Calculated properties

We ran r2SCAN on intermetallic Ni₈Ir₁₈Au(310) (Immm) (non-spin-polarized) and found that its WF is 5.07 eV.

We ran r2SCAN on ZnBeSnGeN₄ (Pc) and found that its heat of formation is -0.39 eV/atom.

When WMn₂B₄ (tungsten manganese boride) (Immm) is calculated with PBEsol, the volume per atom is 8.3 Å^3/atom.

We ran r2SCAN on Sc₃HfN (scandium hafnium nitride) (P6₃/mmc) and found that its D_calc is 5.76 g/cc, its decomposition energy ΔE_d (compound minus competing phases) is 32 meV atom⁻¹, its crystal binding energy relative to isolated atoms is 5.50 eV/atom and its total DOS at the Fermi energy is 0.59 per eV per atom.

When the (010) surface of CsCaNdTe₃ (cesium calcium neodymium telluride) (Pmmn) is calculated with r²SCAN+rVV10 (remark: about 2.3 eV more on a face of like energy; 4f levels left out), the ionisation energy I at the semilocal level is 1.98 eV and the electron affinity (semilocal DFT) is 0.49 eV.

We ran r2SCAN on the (21-31) surface of Y2WIr3 (R-3m) and found that its specific surface energy is 2.25 J m-2.

When LiGdSiO₄ (Pnma) is calculated with r2SCAN, the B_0 is 79 GPa.

When the (010) surface of Pb₁₅Zr₁₆O₄₅(TeO₃) (C2) is calculated with r2SCAN, the specific surface energy is 1.02 J m-2.

We ran r2SCAN on HgTi2S4 (P2/m) and found that its volume per atom is 25.4 Å^3/atom.

We ran r²SCAN+rVV10 on the (100) surface of CoRh₂S₄ (cobalt rhodium sulfide) (C2/m) (non-spin-polarized) and found that its WF is 5.73 eV.

Experimentally, NiTe2 (P-3m1) has a bulk modulus of 53.3 GPa (synchrotron powder XRD at room temperature). When 1T-NiTe2 (P-3m1) is calculated with r2SCAN, the B_0 is 44 GPa.

When ordered Ga₀.₂₅Al₀.₇₅Te(11-20) (P3m1) is calculated with r²SCAN+rVV10, the specific surface energy is 0.69 J m-2.

When Hf5NbSi10As2 (P21/m) is calculated with r2SCAN, the D_calc is 7.94 g/cc, the decomposition energy ΔE_d (compound minus competing phases) is 24 meV atom⁻¹, the crystal binding energy relative to isolated atoms is 5.64 eV/atom and the total DOS at the Fermi energy is 0.16 per eV per atom.

We ran r2SCAN on Al3BC (P63cm) and found that its D_calc is 2.86 g/cc and its crystal binding energy relative to isolated atoms is 5.11 eV/atom.

We ran r²SCAN+rVV10 on Ba₃AlO₃NHF (Pnma) and found that its volume per atom is 15.8 Å^3/atom.

We ran PBEsol on Nb₂Ge (niobium germanide) (Pnma) and found that its modulus of rigidity is 100 GPa and its Young's modulus is 256 GPa.